Simulation summary

crystal	space group	system	measured	theory	remark	result
BaLa2PdO5	P4/mbm, tetragonal	-	-	AM05	-	computed minimum direct band gap 2.452 eV
Cu2CdSiS4	I-42m, tetragonal	-	Cu2CdSiS4 (Pmn21): volume 19.24 Å³/atom (diffraction)	PET-OMAD-S (machine-learned potential)	-	V/N 18.6 Å³/atom
AlGeTe3	P-31m, trigonal	-	-	vdW-DF2	-	CBM effective mass 0.11 m0
Ir3CuAl4	I4/mmm, tetragonal	I4/mmm order with 42% unlike pairs	-	WC	doubtful: it includes the strain energy of another functional's geometry	E_form -0.75 eV/atom
Mg2Cd2S3Te	R3m, rhombohedral	-	-	PBEsol	-	CBM effective mass 0.16 m0
HfPd8	I4/mmm	-	-	HSE06	-	V/N 15.4 Å³/atom
NiPbH6	R-3m, rhombohedral	-2.4% biaxial strain in the (10-10) plane	-	r2SCAN	-	V/N 8.8 Å³/atom
CuAl3As2S2	P-4m2, tetragonal	-	-	r2SCAN	-	Debye characteristic temperature from elastic data 402.5 K
TlMgBiI6	P312, trigonal	-	-	HSE06	-	E_form -0.86 eV/atom
La3Rh2InGa2	Amm2, orthorhombic	-	-	PBEsol	-	V/N 23.4 Å³/atom
Sc3TeS2	P-3m1	-1.5% biaxial strain in the (0001) plane	-	rev-vdW-DF2	-	D(E) averaged from about 0.4 eV below to about 0.4 eV above EF 0.585 states/eV per atom; strain energy Es 3.819 meV/atom; half-trace of the in-plane stress tensor (compression negative) -1.844 GPa
BBO (BaB2O4)	R3c, rhombohedral	+1% uniaxial strain along [0001]	unstrained BaB2O4 (R3c): band gap 6.2 eV (direct)	r2SCAN	-	computed Eg 5.42 eV
Cr2Hf2C3	R3m, rhombohedral	-1% biaxial strain in the (10-10) plane	-	r2SCAN	-	V/N 11.3 Å³/atom
GeSnPAs	I212121, orthorhombic	-	-	PBEsol	-	density ρ 5.380 g cm⁻³; ⟨dNN⟩ 2.477 Å; unit-cell edge length a 6.642 Å; b lattice parameter 6.799 Å; unit cell dimension c 8.126 Å; mean bond length between the Ge site and its 4 nearest neighbours 2.400 Å
Pb4Sn3Te7	R3m, rhombohedral	-	-	HSE06	-	computed Eg 0.75 eV
Cs2NaFeBr6	Fm-3m, cubic	-	-	r2SCAN	not the ground state; doubtful	CBM effective mass 2.99 m0